First-principles data

Q: What does HSE06 hybrid DFT give for FrYSe2 [R-3m]?
A: The calculated band gap is 2.67 eV.

Task: estimate the r2SCAN meta-GGA result for In₃AuSr₂ [Cm].
Answer: energy of formation -0.66 eV per atom

Q: What does DFT-LDA give for WO2Cl2 [Pmc21]?
A: The volume is 22.3 Å³ per atom.

Task: estimate the r2SCAN meta-GGA result for Ca₂BaP₂ [P3̄m1] (+1.5% axial strain in the [112̄0] direction).
Answer: energy relative to the unstrained cell 1.182 meV/atom and uniaxial stress, positive in tension 0.819 GPa

Q: What does HSE06 hybrid DFT give for A15 GaV₃ [Pm3̄n] (+1.8% shear deformation between [110] and [001])?
A: The calculated band gap is 0.00 eV.
Experiment gives unstrained GaV3 (Pm-3n) a band gap of 0 eV (a metal, no gap).

Q: What does DFT (PBEsol) give for CaGeSeO₆ [P312]?
A: The bulk modulus is 121 GPa.

Q: What does DFT (PBEsol) give for Zn₃MgS₂Se₂ [R3m]?
A: The calculated band gap is 1.42 eV.

Task: estimate the MS1 result for BaAgGa3 [I4mm].
Answer: volume 23.0 Å³ per atom

Q: What does r2SCAN meta-GGA give for MgZnTe2 [P3m1]?
A: The energy of formation is -0.79 eV per atom.

Q: What does r²SCAN+D3(BJ) give for RbTe [Pbam] (remark: doubtful)?
A: The static permittivity is 9.1.

Q: What does ωB97X give for CuRb₅SbAs [R3m]?
A: The calculated band gap is 4.92 eV.

Q: What does r2SCAN meta-GGA give for AlCdAsSe [R3m] ((0001) plane strained biaxially by -1%)?
A: The strain normal to the (0001) plane is 0.621 %.

Q: What does PBEsol+U give for Ba2CrSbO6 [Fm-3m] (+1.5% biaxial strain in the (111) plane)?
A: The volume is 13.3 Å³ per atom.

Task: estimate the DFT-LDA result for Hg₃ZnS₄ [Amm2].
Answer: lowest optical phonon at the zone centre (negative if imaginary) 20.07 cm⁻¹

Q: What does r2SCAN meta-GGA give for Cu₂AuLa [R3m]?
A: The volume is 20.2 Å³ per atom.

Q: What does HSE06 hybrid DFT give for Ti4IrAg [P4/mmm]?
A: The bulk modulus is 150 GPa.

Q: What does DFT (PBEsol) give for Sn₂Ag [Fm3̄m] (+1.6% (111) biaxial strain, out-of-plane dimension fixed) (remark: without LO-TO splitting)?
A: The top optical phonon is 114 cm⁻¹.

Q: What does PET-OMAD-S (machine-learned potential) give for AlGa₃P₄ [P3m1]?
A: The mean lattice thermal conductivity at 300 K is 48.84 W/(m K), the lattice thermal conductivity across the c axis at 300 K is 54.15 W/(m K), the lattice thermal conductivity along the c axis at 300 K is 38.24 W/(m K) and the mean lattice thermal conductivity at 300 K with a single isotope of each element is 50.49 W/(m K).

Task: estimate the r2SCAN meta-GGA result for HfMgSiO₅ [Cc] (under 8 GPa).
Answer: lowest optical phonon at the zone centre (negative if imaginary) 57.33 cm⁻¹, mean electronic relative permittivity 3.227 and long-wavelength refractive index (mean over directions) 1.796

Q: What does HSE06 hybrid DFT give for TaNbBi2O10 [Amm2]?
A: The bulk modulus is 72 GPa.

Q: What does SevenNet-l3i5 (machine-learned potential) give for TaNbCo3Cu [R3m]?
A: The energy of formation is -0.13 eV per atom.

Q: What does DFT-LDA give for MgPbS₂ [R3̄m]?
A: The volume is 20.9 Å³ per atom.

Q: What does HSE06 hybrid DFT give for B₂NP [P4̄m2] ((110) plane strained biaxially by -1.2%)?
A: The calculated smallest direct gap is 2.156 eV.

Task: estimate the r²SCAN+D3(BJ)-ATM result for CuRb₂Cs₃Sb₂ [R3̄m].
Answer: lowest optical phonon at the zone centre (negative if imaginary) 34.29 cm⁻¹, mean electronic relative permittivity 6.084 and long-wavelength refractive index (mean over directions) 2.467